DFT results

Task: estimate the hybrid DFT (HSE06) result for WTe3 [Cmcm] (+5.4% shear strain between [001] and [100]).
Answer: computed band gap 0.0 eV

Task: estimate the MACE-MPA-0 (machine-learned potential) result for RbMoO$_3$Cl [P2$_1$/m] (remark: without LO-TO splitting).
Answer: highest zone-center phonon 929 cm⁻¹

Q: What does SevenNet-0 (machine-learned potential) give for Rh$_4$CoAl$_5$ intermetallic [P4/mmm]?
A: The elastic constant C44 is 61.21 GPa, the Poisson's ratio (Hill average) is 0.384, the longitudinal speed of sound in a polycrystal is 5.735 km/s, the transverse speed of sound in a polycrystal is 2.486 km/s and the elastic Debye temperature is 353.7 K.

Task: estimate the DFT (r2SCAN) result for Zr$_8$Rh$_2$FeNi intermetallic [P42$_1$2] (-2.25% (001) biaxial strain, out-of-plane dimension fixed).
Answer: density of states within about 0.4 eV of the Fermi level 1.036 states/eV per atom, energy relative to the unstrained cell 21.15 meV/atom and mean in-plane stress, positive in tension -8.138 GPa

Q: What does DFT (PBEsol) give for BaAgPS4 [I-4] (remark: doubtful: it relaxed to a cell whose proportions differ from the given one's by over 8%)?
A: The formation energy is -0.8 eV per atom.

Task: estimate the TASK result for Sr$_4$TaSbN$_2$O$_6$ [Amm2].
Answer: computed smallest direct gap 3.951 eV

Task: estimate the DFT (r2SCAN) result for niobium molybdenum rhenium selenide (Nb$_2$MoReSe$_8$) [P3m1].
Answer: density of states within about 0.4 eV of the Fermi level 0.507 states/eV per atom

Q: What does DFT (r2SCAN) give for IrAg2CuAl4 [P3m1]?
A: The volume is 16 Å³ per atom.

Task: estimate the DFT (PBEsol) result for lanthanum yttrium tantalum oxide (LaYTa$_2$O$_8$) [C2] (+2% equibiaxial strain in (001)).
Answer: hole mass (harmonic mean over directions) 1.933 m_e, energy relative to the unstrained cell 6.294 meV/atom and mean in-plane stress, positive in tension 3.997 GPa

Task: estimate the rSCAN result for stannous bromide [Pnma].
Answer: electron effective mass 0.58 electron masses

Q: What does DFT (PBEsol) give for La2Co2Pb [R-3m]?
A: The formation energy is 0.1 eV per atom.

Task: estimate the DFT (r2SCAN) result for Ag$_2$SiSeTe$_2$ [Cmc2$_1$].
Answer: volume 28 Å³ per atom

Task: estimate the DFT (r2SCAN) result for Ca4AgSnN2 [Amm2] (+2.4% uniaxial strain along [001]).
Answer: lattice constant a 4.931 Å, lattice constant b 3.532 Å, lattice constant c 19.88 Å, density 3.979 g/cm³, mean distance to the nearest neighbour 2.491 Å and shortest distance from Ca to its first shell of neighbours 2.387 Å

Q: What does DFT-LDA give for FeMg6Ge2 [P-62m]?
A: The density of states within about 0.2 eV of the Fermi level is 0.472 states/eV per atom, the spin polarisation near the Fermi level is -29.08 % and the largest spin moment on one atom is 2.292 μB.

Task: estimate the LAK result for titanium aluminum carbide (Ti$_6$Al$_2$C) [Fm$\bar{3}$m].
Answer: density of states within about 0.2 eV of the Fermi level 0.976 states/eV per atom, spin polarisation near the Fermi level -53.86 % and largest spin moment on one atom 0.299 μB

Task: estimate the rVV10 result for NbMnNi$_2$ intermetallic [I4/mmm] (120° spin-spiral state).
Answer: magnetic moment 0.0 μB per atom

Q: What does HISS give for Fe$_4$Ni$_3$Mn intermetallic [Pmmm] (remark: doubtful: it relaxed to a cell whose proportions differ from the given one's by over 8%)?
A: The computed band gap is 0.0 eV.

Q: What does DFT-LDA give for a sheet of tin(II) selenide (+6% equibiaxial in-plane strain)?
A: The lowest optical phonon at the zone centre (negative if imaginary) is 49.26 cm⁻¹.

Task: estimate the N12-SX result for PbBi$_2$Te$_2$Se$_2$ [P2/m] (+1.5% [100] uniaxial strain).
Answer: computed band gap 0.9 eV

Task: estimate the PET-OMAD-S (machine-learned potential) result for L12 Pt3In [Pm-3m] (+0.8% uniaxial strain along [110]).
Answer: volume 16 Å³ per atom
In the lab, unstrained Pt3In (Pm-3m) shows a volume of 15.86 Å³/atom (diffraction).

Task: estimate the MACE-MPA-0 (machine-learned potential) result for W$_2$Ru$_2$Cu$_3$Ni intermetallic [Cm].
Answer: transverse speed of sound in a polycrystal 2.585 km/s and elastic Debye temperature 365.4 K

Q: What does hybrid DFT (HSE06) give for Mo$_4$CuGeC$_2$ [P$\bar{6}$m2]?
A: The elastic constant C33 is 278.4 GPa, the elastic constant C44 is 100.6 GPa, the Poisson's ratio (Hill average) is 0.312, the longitudinal speed of sound in a polycrystal is 6.279 km/s, the transverse speed of sound in a polycrystal is 3.285 km/s and the elastic Debye temperature is 466.8 K.

Q: What does SCAN+rVV10 give for LaNi$_2$Al$_5$ intermetallic [Immm]?
A: The density of states within about 0.2 eV of the Fermi level is 0.316 states/eV per atom.

Q: What does DFT (PBEsol) give for lanthanum silver sulfide (La$_4$AgS$_7$) [C2/m] (+1.2% equibiaxial strain in (010)) (remark: doubtful: a missing or small moment may come from starting with too little spin, or none)?
A: The density of states within about 0.4 eV of the Fermi level is 0.059 states/eV per atom.

Q: What does PBEsol+DMFT give for titanium tungsten boride (TiWB$_2$) [Amm2]?
A: The largest lasting moment of a d shell in the paramagnet is 0.070 μB, the largest instantaneous moment of a d shell is 1.557 μB and the mass enhancement of the quasiparticles is 1.044.

Task: estimate the DFT (r2SCAN) result for carbon ditelluride [Pbcn] (remark: doubtful).
Answer: electron effective mass 0.73 electron masses

Q: What does MS-B86bl give for Co$_5$PdAl$_6$ intermetallic [Cmmm]?
A: The magnetic moment is 0.2 μB per atom.

Q: What does AK13 give for Bi$_2$Sb$_4$SeTe$_8$ [P3m1] (shear strain of +2.25% between the [1$\bar{1}$00] and [11$\bar{2}$0] directions)?
A: The computed band gap is 0.4 eV.

Q: What does DFT (PBEsol) give for TaNi$_3$ intermetallic [Pm$\bar{3}$m] (in the unit cell of TaRh$_3$)?
A: The largest spin moment on one atom is 0.169 μB.

Task: estimate the DFT (PBEsol) result for Hf$_5$C$_4$O [R$\bar{3}$m].
Answer: lowest optical phonon at the zone centre (negative if imaginary) 65.83 cm⁻¹

Task: estimate the MACE-MPA-0 (machine-learned potential) result for NiCo$_2$Sn$_2$ intermetallic [Pmma].
Answer: bulk modulus 150 GPa

Task: estimate the r²SCAN+rVV10 result for HfZr$_4$Se$_5$Te$_5$ [P3m1] (-1.5% [1$\bar{1}$00] uniaxial strain).
Answer: lattice constant a 3.846 Å, lattice constant c 32.62 Å, density 6.208 g/cm³, mean distance to the nearest neighbour 2.762 Å, shortest distance from Te to its first shell of neighbours 2.854 Å and longest distance from Te to its first shell of neighbours 2.918 Å